Simulation summary

Co3Ni [#187] by PET-OMat-S (machine-learned potential) → V/N 11 Å^3/atom
platinum by vdW-DF-cx → V/N 15 Å^3/atom; vs observed: volume = 15.09 Å³/atom (diffraction)
PuNi3 [#221] by AM05 → V/N 13 Å^3/atom; vs observed: PuNi3 (R-3m): volume = 14.64 Å³/atom (diffraction)
Al5BNP3As2 [#6], -1% biaxial strain in the (100) plane by r2SCAN → V/N 17 Å^3/atom
silicon diselenide [#14], -2% uniaxial strain along [010] by HSE06 → V/N 27 Å^3/atom; vs observed: unstrained SiSe2 (Ibam): volume = 28.28 Å³/atom (diffraction)
Ti5Mg2 [#12], +1.5% uniaxial strain along [010] by EAM (force field) → V/N 19 Å^3/atom
HfTa2W8 [#12] by PET-OMat-S (machine-learned potential) → V/N 17 Å^3/atom
Ga5P2AsSb2 [Imm2] by PET-OMAD-S (machine-learned potential) → V/N 24 Å^3/atom
CoPtNi4 [#6] by EAM (force field) → V/N 11 Å^3/atom
NbPt3 [#139] by PBEsol → V/N 15 Å^3/atom; vs observed: NbPt3 (P21/m): volume = 15.35 Å³/atom (diffraction)
HfTiSiGe [P21/m] by PBEsol → V/N 16 Å^3/atom
LiNbIrIn [#216] by PBEsol → V/N 16 Å^3/atom
GaB4NP4 [R3m] by HISS → V/N 12 Å^3/atom
PtAgCuAl [#47], +1.6% biaxial strain in the (001) plane by LDA → V/N 14 Å^3/atom
Mo5Ni2 [#12], at 9 GPa by CHGNet 0.3.0 (machine-learned potential) (remark: doubtful: it relaxed to a cell whose proportions differ from the given one's by over 8%) → V/N 14 Å^3/atom
B2 iron monosilicide by revTPSS → V/N 10 Å^3/atom
zinc polonide [#216] by B3PW91 → V/N 32 Å^3/atom; vs observed: volume = 31.39 Å³/atom (diffraction)
HfRhAgSn [#216] by MS1 → V/N 18 Å^3/atom
LaZnGe [#194] by HSE06 → V/N 23 Å^3/atom
TaPdTe4 [#8], +1% biaxial strain in the (100) plane by rev-vdW-DF2 → V/N 26 Å^3/atom
L12 Pt3Ag, +2.25% uniaxial strain along [111] by r2SCAN → V/N 16 Å^3/atom; vs observed: unstrained Pt3Ag (Pm-3m): volume = 14.83 Å³/atom (diffraction)
Ru2CuNiAl4 [#99] by PBEsol → V/N 13 Å^3/atom
LiSc2BiO6 [R3], R3 order with 25% unlike pairs by MACE-MPA-0 (machine-learned potential) → V/N 12 Å^3/atom
digallium pentatelluride [#36], -0.8% uniaxial strain along [100] by PET-MAD-S 1.6+D3(BJ) (machine-learned potential) → V/N 32 Å^3/atom